{"formula": "MoSSe", "sg": "Cm, No. 8", "case": "2D sheet, 2L", "xc": "r²SCAN+D3(BJ)", "remark": "doubtful", "EA [eV]": 3.98}
{"formula": "InAlScYN4", "sg": "Pmm2, No. 25", "xc": "GGA-PBEsol", "remark": "doubtful: the cell and its end members may not have kept one structure", "mixing energy relative to YScIn2N4 and YScAl2N4 in the Pmm2 structure [meV per atom]": 87.04}
{"formula": "NiCoFe2(1 0 0) surface", "sg": "I-4m2, No. 119", "case": "d_slab = 7.0 Å", "xc": "PET-OMat-S (machine-learned potential)", "E_surf [J/m2]": 2.44}
{"formula": "PtSnS2Se2", "sg": "C2/m, No. 12", "case": "2D sheet, 2L", "xc": "DFT-LDA", "EA [eV]": 5.13}
{"formula": "ordered InSb0.75As0.25", "sg": "P-43m, No. 215", "case": "Hg-for-In substitution (Hg(In)), 1-in-16 replacement", "xc": "PBE+rVV10L", "remark": "doubtful: it includes the strain energy of another functional's geometry", "ΔE_sub [eV]": 0.66}
{"formula": "α-aluminium(3 1 1) surface", "case": "d_slab = 6.1 Å", "xc": "WC", "DOS near E_F (about ±0.2 eV) [states/eV per atom]": 0.364}
{"formula": "BPS4", "sg": "I222", "case": "neutral P-on-S antisite, under +2.4% of biaxial strain in the (001) plane, 36-atom cell", "xc": "PBEsol+D3(BJ)", "net spin magnetisation per cell [Bohr magnetons]": 1, "maximum site-projected spin moment [Bohr magnetons]": 0.261}
{"formula": "zinc germanium dinitride", "sg": "R-3m, No. 166", "case": "neutral Ge monovacancy (V(Ge)), 28-atom supercell", "xc": "GGA-PBEsol", "remark": "doubtful: the moment doesn't fit the electron count, so bands are partly filled on this k-mesh", "net spin magnetisation per cell [Bohr magnetons]": 1.295, "maximum site-projected spin moment [Bohr magnetons]": 0.084}
{"formula": "A15 Mo3Si", "sg": "Pm-3n", "case": "neutral Si-on-Mo antisite, 32-atom cell", "xc": "MS2", "DOS near E_F (about ±0.4 eV) [states/eV per atom]": 0.485}
{"formula": "NbTaN", "sg": "P3m1, No. 156", "case": "neutral antisite Nb on the Ta sublattice (Nb(Ta)), 27-atom supercell", "xc": "GGA-PBE", "DOS near E_F (about ±0.4 eV) [states/eV per atom]": 0.432}
{"formula": "alpha-SnO", "sg": "P4/nmm", "case": "sheet, 2 layers", "xc": "r²SCAN+D3(BJ)", "EA [eV]": 3.47, "expt.": "SnO (P4/nmm): electron affinity = 3.8 eV (printed film about 4 nm thick, UPS)"}
{"formula": "1T-Sc2CCl2", "xc": "r²SCAN+rVV10", "lattice parameter a [Å]": 3.427, "length of lattice vector c [Å]": 8.863, "crystal density [g cm⁻³]": 3.183, "mean distance to the closest neighbouring atom [Å]": 2.431, "mean interlayer distance [Å]": 8.864, "expt.": "a = 3.4, c = 8.858 Å"}
{"formula": "ordered In0.2Ga0.8N", "sg": "I-4, No. 82", "xc": "r²SCAN", "lattice parameter a [Å]": 7.267, "length of lattice vector c [Å]": 4.612}
{"formula": "manganese ditelluride", "sg": "Pa-3, No. 205", "xc": "GGA-PBE", "DOS near E_F (about ±0.4 eV) [states/eV per atom]": 0.720, "spin polarisation of the electronic states near the Fermi level [%]": -21.05, "maximum site-projected spin moment [Bohr magnetons]": 3.431, "expt.": "ordered moment = 5 μB (pyrite, for Mn)"}
{"formula": "Sc3GaN4", "sg": "I4/mmm", "case": "(100) surface, 4.5 Å film", "xc": "DFT-LDA", "valence band maximum below the vacuum level [eV]": 4.20}
{"formula": "ε-iron monosilicide(0 0 1) surface", "sg": "P213, No. 198", "case": "d_slab = 13.3 Å", "xc": "MACE-MPA-0 (machine-learned potential)", "E_surf [J/m2]": 2.08}